Within r2SCAN, Ge2Ir2U (space group P4/nmm, no. 129) (no spin) is found to have a formation energy of -0.49 eV/atom. Within r2SCAN, a (31-1) slab of Ge2RhZr2 (space group C2/m, no. 12) is found to have a surface energy of 1.70 J/m2. Al3TcZr2 (space group P63/mmc, no. 194) was studied in r2SCAN, where its shear modulus equals 89 GPa and its Young's modulus equals 221 GPa. A (510) slab of Ni7Si3 (space group C2/m, no. 12) was studied in the study of adsorption in BEEF-vdW (on RPBE's structures), where its spread of the adsorption energy of S over BEEF-vdW's ensemble equals 0.19 eV. Within r2SCAN, a (114) slab of ordered Mg0.75Zn0.25Ga2SnN4 (space group I-4m2, no. 119) is found to have a surface energy of 1.88 J/m2. Within r²SCAN+rVV10, a (510) slab of Hf5O2 (space group C2/c, no. 15) is found to have a surface energy of 2.18 J/m2. Within r2SCAN, the (116) surface of Pd9Tl2Sb (space group I4mm) is found to have an adsorption energy of H by r2SCAN of -0.60 eV, an adsorption energy of S by r2SCAN of -1.212 eV and an adsorption energy of H less that of S by r2SCAN of 0.61 eV. CeMnNa2O4 (space group I-4m2, no. 119) was studied in r²SCAN+U, where its net magnetic moment equals 0.00 μB/atom. A (001) slab of tetragonal O4SrW was studied in r²SCAN+rVV10, where its ionization energy equals 7.49 eV. Within r2SCAN, N3WY (space group C2/c, no. 15) is found to have a density of 6.90 g/cm³, an energy above competing phases of 14 meV/atom and a cohesive energy of 6.50 eV/atom. Within the study of doping limits (r²SCAN+rVV10, against HSE06's band edges), As4Te3S3 (space group Cm) is found to have a n-type doping limit below the conduction-band bottom of 0.67 eV and a p-type doping limit above the valence-band top of 0.21 eV. Within PBEsol, Mg16S15Br (space group I-43m) is found to have a density of 2.14 g/cm³, an energy above competing phases of 120 meV/atom and a states at Fermi level of 0.11 per eV per atom. Within r2SCAN, CeLiO3Rb (space group Cmcm, no. 63) is found to have a net magnetic moment of 0.00 μB/atom. A (10-10) slab of STi (space group P63/mmc, no. 194) was studied in PBEsol, where its surface energy equals 1.34 J/m2. Within r²SCAN+rVV10, SrCo2F6 (space group P-31m) is found to have a volume of 14.1 Å³/atom. Within HSE06, In3AlP4 (space group P-43m) is found to have a calculated band gap of 2.08 eV. Experiment gives In3AlP4 (alloy, P63mc) a band gap of 2.05 eV (nanostructure, 300 K, cathodoluminescence). patronite S4V was studied in r²SCAN+rVV10, where its bulk modulus equals 22 GPa. As4Na4SiSr2 (space group Cc, no. 9) was studied in HSE06, where its net magnetic moment equals 0.00 μB/atom. CdI2-type GeI2 (space group P-3m1) was studied in rev-vdW-DF2, where its calculated band gap equals 1.89 eV. Measurements on it find a band gap of 2.59 eV (optical measurement). Within r2SCAN, pseudobrookite O5Sc2Ti is found to have a calculated band gap of 3.62 eV. Within r2SCAN, ZnInAlO4 (space group Imma) is found to have a bulk modulus of 175 GPa. ScZr3 (space group Pm-3m, no. 221) was studied in r²SCAN+rVV10, where its formation energy equals 0.06 eV/atom. A Ga substitutional on Cd (Ga_Cd) in BeCd3S4 (space group I-42m, no. 121) was studied in a hydrogen-like model (on r²SCAN's band mass) (remark: a hydrogen-like estimate), where its defect's donor level, below the conduction-band bottom equals 0.04 eV and its defect's deepest level, from the nearer band edge equals 0.04 eV. Within r2SCAN, Al5Ir3Y2 (space group Ibam, no. 72) is found to have a bulk modulus of 140 GPa.